DFT results

formula; symmetry; system; method; remark; result; measured
Ge3Si; C2/m; -; r2SCAN meta-GGA; -; computed band gap 0.65 eV; -
MnIn; P6/mmm; -1% uniaxial strain along [11-20]; DFT (PBEsol); without LO-TO splitting; top optical phonon 254 cm-1; -
tetragonal Cu2ZnI4; #121; -; DFT-LDA; -; "hole mass (harmonic mean over directions) 0.517 m_e; shear modulus (Hill average) 13.99 GPa; Young's modulus (Hill average) 36.01 GPa; elastic constant C11 39.41 GPa; elastic constant C12 21.98 GPa"; -
Zn3In3AsP2Te3; Cm; -; MACE-MPA-0+D3(BJ) (machine-learned potential); -; "shear modulus (Hill average) 22.04 GPa; Young's modulus (Hill average) 58.95 GPa; highest zone-centre vibration of the computed cell 327.2 cm⁻¹; energy of mixing from ZnInAsTe and ZnInPTe in the R3m structure -4.691 meV/atom; Poisson's ratio (Hill average) 0.337; longitudinal speed of sound in a polycrystal 4.099 km/s"; -
wurtzite-kesterite Ag2ZnSnS4; -; +0.75% isotropic strain within the (001) plane; N12; -; volume 22.7 Å³/atom; -
Sn3S3Se2Te; R3; -; LDA (VWN); -; computed smallest direct gap 0.678 eV; -
tetragonal BeCdGe2As4; #121; -; PET-OMat-S (machine-learned potential); without LO-TO splitting; top optical phonon 500 cm-1; -
tetragonal Sc6CoNi3Zn2; #107; (001)-plane biaxial strain: +1.6%, cell clamped out of plane; r2SCAN+rVV10; -; "density of states within about 0.4 eV of the Fermi level 0.645 states/eV per atom; energy relative to the unstrained cell 6.412 meV/atom; mean in-plane stress, positive in tension 3.827 GPa"; -
YNiAgZn; R3m; -; MS2; doubtful: it includes the strain energy of another functional's geometry; energy of formation -0.24 eV/atom; -
monoclinic InGa3AlAs2Sb3; #8; P = 4.5 GPa; PET-MAD-S 1.6 (machine-learned potential); without LO-TO splitting; top optical phonon 356 cm-1; -
rhombohedral ReB2; #166; +1.6% isotropic strain within the (10-10) plane; BEEF-vdW; -; volume 9.2 Å³/atom; unstrained ReB2 (P63/mmc): volume 9.08 Å³/atom (diffraction)
monoclinic Ba4Cd2BiAs3; #8; -; r2SCAN+SOC; -; energy of formation -1.10 eV/atom; -